Computed values

| Crystal | Symmetry | System | Functional | Result | experimental value |
|---|---|---|---|---|---|
| CoO6ReSr2 | P21/c | - | r2SCAN | net moment 0.00 μB per atom | - |
| Hf4Ta2O13 | C2 | - | DD-r²SCANH with spin-orbit coupling | calculated band gap 5.38 eV | - |
| K3AuGe4 | Pmmn | - | r2SCAN | volume 30.4 Å³ per atom | volume = 30.13 Å³/atom (diffraction) |
| Co9Fe8Th2 | R-3m | - | r2SCAN | density 9.34 g/cm³; energy above competing phases 135 meV/atom; cohesive energy 4.90 eV/atom; states at Fermi level 0.94 per eV per atom | - |
| La2AlO3N | I4mm | - | r2SCAN | density 6.71 g/cm³; energy above competing phases 48 meV/atom; cohesive energy 6.59 eV/atom | - |
| AuCl2Cs | R-3m | - | PBE | density 4.57 g/cm³; energy above competing phases 25 meV/atom; cohesive energy 2.82 eV/atom | - |
| Na4OI2 | I4/mmm | - | HSE06 | calculated least direct gap 3.64 eV; density 3.45 g/cm³; energy above competing phases -8 meV/atom | - |
| Co2Th | P6/mmm | - | r2SCAN | calculated band gap 0.00 eV | - |
| AlH6LiRb2 | P-3m1 | - | r2SCAN | net moment 0.00 μB per atom | - |
| Fe2GaGe | I4/mmm | - | r2SCAN | volume 13.5 Å³ per atom | - |
| KHSO4·H2O | P1 | - | r²SCAN+rVV10 | energy of formation -1.50 eV per atom | - |
| Heusler GeMnRh2 | - | - | r²SCAN+rVV10 | energy of formation -0.60 eV per atom | - |
| MoNi2Ta3 | Fmm2 | - | r2SCAN | volume 15.1 Å³ per atom | - |
| Ti2SBr2 | C2/m | - | r2SCAN | density 4.31 g/cm³; energy above competing phases 37 meV/atom; cohesive energy 4.45 eV/atom | - |
| CeLa2NiO6 | P4/mmm | - | PBE | density 6.70 g/cm³; energy above competing phases 49 meV/atom; cohesive energy 6.49 eV/atom; states at Fermi level 0.26 per eV per atom | - |
| CsO4TlW | Pnma | - | DD-r²SCANH with spin-orbit coupling | excess of the least direct gap over the band gap by DD-r2SCANH 0.05 eV | - |
| Mg5Tl | R3 | - | r2SCAN | net moment 0.00 μB per atom | - |
| LiN2Nb | R-3m | - | an optimally tuned hybrid with spin-orbit coupling | calculated band gap 1.55 eV | - |
| RbPbVO4 | P63 | - | r2SCAN | energy of formation -2.18 eV per atom | - |
| O5Rb2Ti2 | C2/m | - | r²SCAN+rVV10 | density 3.91 g/cm³; energy above competing phases -2 meV/atom; cohesive energy 5.81 eV/atom | - |
| KORb | P-43m | - | r2SCAN | density 3.30 g/cm³; energy above competing phases 9 meV/atom; cohesive energy 2.58 eV/atom | - |
| Al2AsO6Sb | R3 | - | HSE06 | calculated band gap 4.47 eV | - |
| F6MgPdTl2 | I4/mmm | - | r2SCAN | energy of formation -2.33 eV per atom | - |
| Co4O8Rb3 | P-4 | - | r²SCAN+U | largest atomic moment 2.89 μB; magnetisation 0.05 T; lead of parallel spins over the best other order -378 meV per magnetic atom | - |
| CuSn3Ti5 | P63/mcm | - | PBE | volume 18.0 Å³ per atom | - |
| B6EuNi12 | R-3m | - | PBE | volume 10.3 Å³ per atom | volume = 10.27 Å³/atom (diffraction) |
| LiOH·H2O | C2/m | - | r²SCAN+D4 | volume 7.4 Å³ per atom | volume = 7.59 Å³/atom (diffraction) |
| GaHf2N5Zn2 | R3m | - | r²SCAN+rVV10 | calculated band gap 2.46 eV | - |
| (10-13)-oriented NiPZr surface | P63/mmc | spin polarization neglected | r2SCAN | surface energy 2.15 J/m² | - |
| O6Rb6TeTl8 | R-3 | - | r²SCAN+rVV10 | volume 27.6 Å³ per atom | - |
| BrScSe | Pmmn | - | PBE | volume 31.6 Å³ per atom | - |
| Ba2Fe3As4 | Ibam | - | r2SCAN | net moment 0.00 μB per atom | - |